Computed values

rhombohedral Al5P3AsSb [R3m] / LDA (remark: doubtful: it includes the strain energy of another functional's geometry) / formation energy: -0.4 eV/atom
tetragonal strontium aluminum niobate (Sr2AlNbO6) [P4/mmm] / PW91 / mean electron effective mass: 0.41 m_e
CuAu-ordered Ga2PAs [P-4m2], -3% biaxial strain in the (001) plane / GW (G0W0 from LDA) / computed band gap: 1.4 eV; vs expt.: unstrained GaP0.5As0.5 (alloy, F-43m): band gap = 2.05 eV
rhombohedral CuAuO2 [R-3m], pressurized to 2 GPa / PET-OMat-S (machine-learned potential) / volume: 12 Å³/atom
hexagonal Cr4GaAlC2 [P-6m2] / GGA-PBEsol / lattice constant a: 2.821 Å / lattice constant c: 12.50 Å / density: 6.339 g/cm³ / mean distance to the nearest neighbour: 2.114 Å
orthorhombic AlB3N2As2 [Pmm2], pressurized to 4 GPa / HSE06@PBE / computed smallest direct gap: 1.486 eV
monoclinic TaVSi4 [P2], under biaxial strain of +2% in the (001) plane / LDA / lattice constant a: 4.702 Å / lattice constant b: 13.06 Å / lattice constant c: 4.622 Å / density: 7.002 g/cm³ / mean distance to the nearest neighbour: 2.526 Å / shortest distance from Si to its first shell of neighbours: 2.479 Å
hexagonal CoBC [P-6m2], pressurized to 1.5 GPa / WC / computed band gap: 0.0 eV
t-elemental selenium / PBE+D3(BJ) / volume: 24 Å³/atom; vs expt.: volume = 26.10 Å³/atom (diffraction)
orthorhombic TaTi2Al6 [C222], pressurized to 5 GPa / r²SCAN / computed band gap: 0.0 eV
monoclinic ZrMo3Se3Te5 [Pm], under biaxial strain of +1.5% in the (001) plane / PBE+D3(BJ) / computed band gap: 0.0 eV
orthorhombic KNaGeAs2 [Ima2], under biaxial strain of -1% in the (001) plane / PET-OMAD-S+D3(BJ) (machine-learned potential) / volume: 26 Å³/atom
tetragonal Ca2Ni6P5 [I4/mmm], pressurized to 4 GPa / GGA-PBEsol / lattice constant a: 3.790 Å / lattice constant c: 23.41 Å / density: 5.797 g/cm³ / mean distance to the nearest neighbour: 2.335 Å / shortest distance from Ni to its first shell of neighbours: 2.223 Å / longest distance from Ni to its first shell of neighbours: 2.680 Å
molybdenum(IV) telluride (MoTe2), two-dimensional structure, biaxially strained in plane by +2.4% / PET-OMat-S (machine-learned potential) (remark: without LO-TO splitting) / highest zone-center phonon frequency: 284 cm-1
rhombohedral ordered CdS0.2Se0.8 [R3m], under biaxial strain of +1% in the (001) plane / Stillinger-Weber (force field) / volume: 27 Å³/atom
monoclinic InSb3Se2Te4 [Cm] / r²SCAN (remark: doubtful: so small a gap may close between the k-points) / computed band gap: 0.0 eV
trigonal Hf2WMo3N6 [P3m1], under biaxial strain of -1.5% in the (0001) plane / PET-OMAD-S (machine-learned potential) / volume: 10 Å³/atom
rhombohedral Li2TaNbO6 [R3], +2.4% strain along [11-20], no Poisson relaxation / PET-OMat-S+D3(BJ) (machine-learned potential) / energy relative to the unstrained cell: 3.923 meV/atom / uniaxial stress, positive in tension: 4.845 GPa
rhombohedral LuScAl2O6 [R3] / GGA-PBE (remark: doubtful) / hole mass (harmonic mean over directions): 0.998 m_e
tetragonal LaYAl2O6 [I-42m], uniaxial strain ∥ [100]: -1.2% / GGA-PBE / computed smallest direct gap: 3.601 eV
cubic MgGa3 [Pm-3m], with the lattice vectors of LuGa3 / BLYP / density of states within about 0.2 eV of the Fermi level: 0.386 states/eV per atom / mean Fermi velocity: 11.60 10⁵ m/s / shear modulus (Hill average): 4.85 GPa / Young's modulus (Hill average): 13.95 GPa / elastic constant C11: 49.60 GPa / elastic constant C12: 31.64 GPa
orthorhombic Fe7NiB4 [Amm2] / r²SCAN / computed band gap: 0.0 eV
orthorhombic PtPdSi2 [Pmn2_1], uniaxial strain ∥ [010]: -1.5% / r²SCAN / longest distance from Si to its first shell of neighbours: 2.814 Å / mean transverse strain: 0.465 %
rhombohedral AlBAs2 [R3m] / LDA / computed smallest direct gap: 0.644 eV